Simulation summary

HSE predicts that Ba₂WO₅ (space group Pnma, No. 62) (+3% uniaxial strain along [001]) has a calculated smallest direct gap of 4.313 eV. Experiment gives unstrained Ba2WO5 (Pnma) a band gap of 3.9 eV (powder, UV-vis diffuse reflectance).
HSE gives ZrTi₂MoGe₂ (space group P4mm, No. 99) a calculated band gap of 0.0 eV.
MS-B86bl predicts that V3Cu (space group Cmmm) (at 10 GPa) has a volume of 12 Å³/atom.
LDA predicts that MoVC (space group P2₁/m, No. 11) has an energy of formation of -0.4 eV/atom.
HSE gives Ti₂AuZn (space group I4/mmm, No. 139) (on the lattice of Ti2PdZn) a calculated band gap of 0.0 eV.
r²SCAN predicts that KScS₂ (space group P-3m1, No. 164) has a mean electron mass of 0.85 m_e.
HSE predicts that RhZnCu₄ (space group F-43m, No. 216) has a Poisson's ratio (Hill average) of 0.350, a longitudinal speed of sound in a polycrystal of 4.707 km/s, a transverse speed of sound in a polycrystal of 2.263 km/s and an elastic Debye temperature of 324.2 K.
GGA-PBEsol predicts that MgV₂O₆ (space group C2/m, No. 12) (remark: doubtful) has a lattice constant a of 9.876 Å and a β of the conventional cell of 97.97 °. Measurements on MgV2O6 (C2/m) find a = 9.296, b = 3.5, c = 6.741 Å (monoclinic brannerite-type, powder XRD, on the paper's own axes).
GGA-PBEsol predicts that MgCdZn3Te5 (space group R3m) has a hole mass (harmonic mean over directions) of 0.257 m_e, a shear modulus (Hill average) of 17.89 GPa, a Young's modulus (Hill average) of 47.32 GPa, an elastic constant C11 of 69.27 GPa and an elastic constant C12 of 33.14 GPa.
GGA-PBEsol predicts that beta-V2N (space group P-31m) has a lowest optical phonon at the zone centre (negative if imaginary) of 204.2 cm⁻¹.
MS-B86bl gives ZrTaB₄ (space group Immm, No. 71) a calculated band gap of 0.0 eV.
PET-OMAD-S (machine-learned potential) gives Sc₂AlGa (space group P4/mmm, No. 123) a lowest optical phonon at the zone centre (negative if imaginary) of 60.86 cm⁻¹.
GGA-PBEsol predicts that CsLiCdO₂ (space group C2/m, No. 12) has a hole mass (harmonic mean over directions) of 1.510 m_e.
PET-MAD-S 1.6 (machine-learned potential) predicts that Ca2CdZnSe4 (space group Amm2) has a shear modulus (Hill average) of 9.80 GPa, a Young's modulus (Hill average) of 27.30 GPa, a Poisson's ratio (Hill average) of 0.393, a longitudinal speed of sound in a polycrystal of 3.756 km/s, a transverse speed of sound in a polycrystal of 1.577 km/s and an elastic Debye temperature of 170.5 K.
r2SCAN+D4 gives Be2PN3 (space group Cmc21) (at 10 GPa) a volume of 7 Å³/atom.
GGA-PBEsol predicts that LaYMo₂N₆ (space group Pm, No. 6) (remark: doubtful) has a static permittivity of 26.
LAK gives VCo (space group Pm-3m, No. 221) an energy of formation of -0.2 eV/atom.
optB88-vdW predicts that TaMo₅ (space group Cmmm, No. 65) has a volume of 16 Å³/atom.
r2SCAN+rVV10 gives WNi₂Au (space group P4/mmm, No. 123) (on the lattice of WNi2Cu) a density of states within about 0.2 eV of the Fermi level of 0.503 states/eV per atom, a mean Fermi velocity of 4.979 10⁵ m/s, a Drude plasma energy (mean over directions) of 6.249 eV, a Drude plasma energy (in the basal plane) of 6.547 eV, a Drude plasma energy (along c) of 5.604 eV and a resistivity times mean free path, ρλ (mean over directions) of 8.077 10⁻¹⁶ Ω m².
GGA-PBEsol gives Al₃B₂P₃As₂ (space group R3m, No. 160) (+1.5% biaxial strain in the (0001) plane, other dimensions held) a calculated smallest direct gap of 0.483 eV.
BLYP predicts that BaNa₂La (space group P4/mmm, No. 123) (on the lattice of BaCa2La) (remark: doubtful: it relaxed to a cell whose proportions differ from the given one's by over 8%) has a calculated band gap of 0.0 eV.
HISS+SOC gives In3Li (space group Pm-3m) (remark: doubtful: differences from other cells or methods may come from unequal k-meshes, smearings or other settings) a density of states within about 0.2 eV of the Fermi level of 0.385 states/eV per atom and a mean Fermi velocity of 11.61 10⁵ m/s.
HSE gives TiMo₃Se₂Te₆ (space group P3m1, No. 156) (+2% uniaxial strain along [1-100], other dimensions held) a calculated band gap of 0.0 eV.
HSE06+BSE predicts that ScGe₂TaO₈ (space group I-4m2, No. 119) has a binding energy of the lowest direct exciton of 0.710 eV, an energy of the lowest bright exciton of 5.105 eV and a refractive index at 589 nm with excitons of 2.181.